[rev-vdW-DF2] SrRh2As2 (I4/mmm), +3.6% uniaxial strain along [001]: volume = 20 Å³/atom
[DFT (PBEsol)] beta-NbNO: volume = 11 Å³/atom [experiment: volume = 10.65 Å³/atom (diffraction)]
[HISS] AgHg2LuSe2S2 (#8): volume = 27 Å³/atom
[DFT (PBEsol)] monoclinic AgCNS, P = 4 GPa: volume = 15 Å³/atom [experiment: AgCNS (C2/c) at ambient pressure: volume = 18.00 Å³/atom (293 K, diffraction)]
[r²SCAN+D4] LaInF6 (#225): volume = 21 Å³/atom
[PET-MAD-S 1.6 (machine-learned potential)] Ti6GaSn2 (#189): volume = 18 Å³/atom
[DFT (PBEsol)] CsGaSe2 (#15): volume = 33 Å³/atom
[hybrid DFT (HSE06)] Zn2SnTe4 (P-42m): volume = 32 Å³/atom
[hybrid DFT (HSE06)] CsAu2RhCl6 (#148), P = 6 GPa: volume = 24 Å³/atom
[DFT (PBEsol)] Cu2InAlSe4 (#82): volume = 23 Å³/atom
[DFT (PBEsol)] BaNiZnBr6 (#149): volume = 29 Å³/atom
[SevenNet-0 (machine-learned potential)] Cd2PbSiPAs3 (P1): volume = 27 Å³/atom
[DFT (PBEsol)] ordered AlP0.8Sb0.2 (#160), -0.5% (0001) biaxial strain: volume = 22 Å³/atom
[DFT (PBEsol)] CaNiC (P42/mmc): volume = 15 Å³/atom
[DFT (r2SCAN)] KTl2InBr4 (#10), -0.8% (100) biaxial strain: volume = 37 Å³/atom
[rigid-ion Morse (force field)] Mg5ZnO6 (#164), +1.5% (0001) biaxial strain: volume = 10 Å³/atom
[PBEsol+D3(BJ)] CuHg2AlSe4 (I-42m): volume = 25 Å³/atom
[LDA+U] PbMnBr2I2 (#12): volume = 32 Å³/atom
[SOGGA] MgV4AlC2 (#187): volume = 12 Å³/atom
[DFT (PBEsol)] Si7C (#115), P = 5 GPa: volume = 17 Å³/atom
[MACE-MPA-0 (machine-learned potential)] Mg3Pt6CoNi2 (C2/m): volume = 14 Å³/atom
[hybrid DFT (HSE06)] ZrMo2SiC4 (P3m1), +0.5% biaxial strain in the (10-10) plane: volume = 13 Å³/atom
[HSE06+D3] CaSeS (#63): volume = 25 Å³/atom
[DFT (PBEsol)] MgAs2 (#33): volume = 27 Å³/atom